Computed values

compound & symmetry & system & functional & calculated VBM–CBM gap [eV] & measured \\
\hline
Sc2IrPt & P4/mmm & - & DFT-HSE06 & 0.0 & - \\
NiPdCo$_3$Fe$_5$ & P4mm & (110) facet, 5.7 Å film & vdW-DF & 0.0 & - \\
La$_2$HFCl$_4$ & C2/m & - & HSE06+D3 & 5.6 & - \\
Ag$_3$Sc$_3$Te$_2$Se$_4$ & C2/m & - & GW (G₀W₀@r2SCAN) & 1.4 & - \\
ordered Cd$_{0.8}$Zn$_{0.2}$S$_{0.8}$Te$_{0.2}$ & R3m & (11$\bar{2}$0) facet, 4.1 Å film & vdW-DF-cx & 2.5 & - \\
Mg$_2$BN$_2$Br & C2/c & (010) facet, 9.9 Å film & DFT-r2SCAN & 2.8 & - \\
Lu$_2$S$_2$Te & Immm & (010) facet, 13.1 Å film & DFT-HSE06 & 2.7 & - \\
FeMn$_4$Ta$_5$ & P4/mmm & (110) facet, 4.3 Å film & HISS & 0.0 & - \\
bcc Au & - & (311) facet, 9.3 Å film & DFT-HSE06 & 0.0 & bulk Au (phase not stated): band gap 0 eV (a metal, no gap) \\
stishovite (SiO$_2$) & - & - & DFT-HSE06 & 7.6 & optical gap 8.75 eV (single crystal, 290 K, optical absorption threshold) \\
SnIr$_6$Ge$_2$B$_6$ & Fmmm & - & DFT-PBEsol & 0.0 & - \\
AgAuMn & I4mm & (110) facet, 11.8 Å film & DFT-HSE06 & 0.0 & - \\
BaMg2Au & Cmcm & (001) surface, 8.4 Å film & DFT-HSE06 & 0.0 & - \\
Pd4Ge & Cmmm & - & DFT-PBEsol & 0.0 & - \\
ordered VMo$_{0.5}$W$_{0.5}$O$_5$ & P$\bar{4}$ & - & DFT-HSE06 & 2.1 & - \\
CrHf$_2$N$_3$ & Immm & (001) facet, 18.4 Å film & PBEsol+DMFT & 0.0 & - \\
AgYSe$_2$ & P$\bar{4}$2$_1$m & (100) facet, 13.2 Å film & DFT-r2SCAN & 1.7 & - \\
V3Fe2 & P4/mmm & (110) surface, 4.1 Å film & PBEsol+DMFT & 0.0 & - \\
Cu$_2$PtCo & I$\bar{4}$m2 & (100) facet, 7.4 Å film & DFT (LDA) & 0.0 & - \\
ZnCaBa & P4/nmm & (110) facet, 5.4 Å film & DFT-PBEsol & 0.0 & - \\
Ni$_2$RhIr & I$\bar{4}$m2 & (100) facet, 7.2 Å film & r2SCAN+rVV10 & 0.0 & - \\
Zn$_3$AuSr & I4mm & (100) facet, 8.5 Å film & HISS & 0.0 & - \\
WCr5 & P-1 & - & rev-vdW-DF2 & 0.0 & - \\
Zn$_2$Ba$_3$Ge$_4$ & - & (110) film, about 8 Å thick (on the ordered crystal's own axes) & DFT-HSE06 & 0.0 & - \\